First-principles data

| formula | space group | case | method | remark | result | observed |
|---|---|---|---|---|---|---|
| Fe2PtNi5 | Pmmm, no. 47 | (001) in-plane biaxial strain of -1% | PET-OMat-S (machine-learned potential) | - | volume 11.6 Å³/atom | - |
| Hf2Zr2Ti3N7 | R3m, no. 160 | (0001) biaxial strain, ε_∥ = +1.5%, ε_⊥ = 0 | LDA | - | density of states within about 0.4 eV of the Fermi level 0.359 states/eV per atom; mean in-plane stress, positive in tension 9.480 GPa | - |
| CaGa2S4 | Cccm | +1.5% uniaxial strain along [100] | PET-OMAD-S (machine-learned potential) | - | volume 21.5 Å³/atom | unstrained CaGa2S4 (P21/c): volume 22.55 Å³/atom (270 K, diffraction) |
| Cd3ZnS3Se | R3m, no. 160 | (10-10) in-plane biaxial strain of +2.4% | PET-OMat-S+D3(BJ) (machine-learned potential) | - | energy relative to the unstrained cell 7.488 meV/atom; mean in-plane stress, positive in tension 2.009 GPa | - |
| GeSi9 | I-4m2, no. 119 | - | GGA-PBE | doubtful: it includes the strain energy of another functional's geometry | formation energy 0.01 eV/atom | - |
| Ti4CN3 | Pmmm, no. 47 | (010) in-plane biaxial strain of -3% | LDA | - | density of states within about 0.2 eV of the Fermi level 0.356 states/eV per atom; energy relative to the unstrained cell 40.73 meV/atom; mean in-plane stress, positive in tension -25.32 GPa | - |
| HfZr2TiO8 | Cm, no. 8 | under 4 GPa pressure | PET-MAD-S 1.6 (machine-learned potential) | - | volume 13.3 Å³/atom | - |
| MoAg | P21/m, no. 11 | - | GGA-PBEsol | - | lattice constant a 2.696 Å; lattice constant b 4.094 Å; lattice constant c 5.812 Å; density 10.58 g/cm³; mean distance to the nearest neighbour 2.631 Å; β of the conventional cell 94.60 ° | - |
| Rb2Ca2Cl5Br | Cmmm, no. 65 | with the lattice vectors of Cs2Ca2Cl5Br | GGA-PBEsol | - | electron effective mass 0.41 m_e | - |
| Hf2S | P63/mmc, no. 194 | (11-20) in-plane biaxial strain of +0.75% | GGA-PBE | - | strain normal to the (11-20) plane -0.622 % | - |
| Ge2OF2 | C2/m, no. 12 | - | r²SCAN | - | hole mass (harmonic mean over directions) 0.877 m_e | - |
| theta-CuGa2 | - | (001) biaxial strain, ε_∥ = -2.25%, ε_⊥ = 0 | r²SCAN | - | density of states within about 0.2 eV of the Fermi level 0.229 states/eV per atom; mean Fermi velocity 11.45 10⁵ m/s; energy relative to the unstrained cell 11.02 meV/atom; mean in-plane stress, positive in tension -5.336 GPa | - |
| Li3MgV8O16 | Cm, no. 8 | - | PBE+U | - | lattice constant a 10.34 Å; lattice constant b 6.042 Å; lattice constant c 10.31 Å; β of the conventional cell 108.2 ° | - |
| rock salt ScSb | - | - | LDA | - | elastic constant C44 24.05 GPa | - |
| cubic perovskite SrCoO3 | Pm-3m, no. 221 | - | PBE+U | - | magnetic moment 0.65 μB/atom | saturation moment per atom 0.5 μB (cubic perovskite) |
| Ti2V2Si3Ge | Pm, no. 6 | - | GGA-PBE | - | volume 14.4 Å³/atom | - |
| Ni4GeSi3 | Pm, no. 6 | (001) in-plane biaxial strain of -2.4% | GGA-PBEsol | - | density of states within about 0.2 eV of the Fermi level 0.303 states/eV per atom; energy relative to the unstrained cell 13.31 meV/atom; mean in-plane stress, positive in tension -7.237 GPa | - |
| Mg2InAl3O8 | Cm, no. 8 | (100) in-plane biaxial strain of -2.4% | GGA-PBEsol | doubtful | hole mass (harmonic mean over directions) 3.944 m_e | - |
| FePb2TaO6 | Pmm2, no. 25 | - | r²SCAN | - | magnetic moment 0.49 μB/atom | - |
| Cu2NiF5 | C2/c | - | PBE+U | - | largest spin moment on one atom 1.840 μB | - |
| Ni3Pt | Pm-3m, no. 221 | with the lattice vectors of Ni3Fe | r²SCAN | - | density of states within about 0.2 eV of the Fermi level 1.178 states/eV per atom; spin polarisation near the Fermi level -73.81 %; largest spin moment on one atom 0.765 μB | - |
| BaCa2PAs | P4mm, no. 99 | - | GGA-PBE | - | lattice constant a 5.040 Å; lattice constant c 7.230 Å; density 2.923 g/cm³; mean distance to the nearest neighbour 2.877 Å; shortest distance from P to its first shell of neighbours 2.757 Å; longest distance from P to its first shell of neighbours 3.044 Å | - |
| face-centered cubic Ta | - | - | TPSS | doubtful: the cell is unstable against strain in DFT | elastic constant C11 120.5 GPa; elastic constant C12 243.4 GPa; elastic constant C44 70.70 GPa | - |
| InAu2Sn | F-43m | - | LDA (VWN) | - | density of states within about 0.2 eV of the Fermi level 0.480 states/eV per atom; mean Fermi velocity 11.17 10⁵ m/s | - |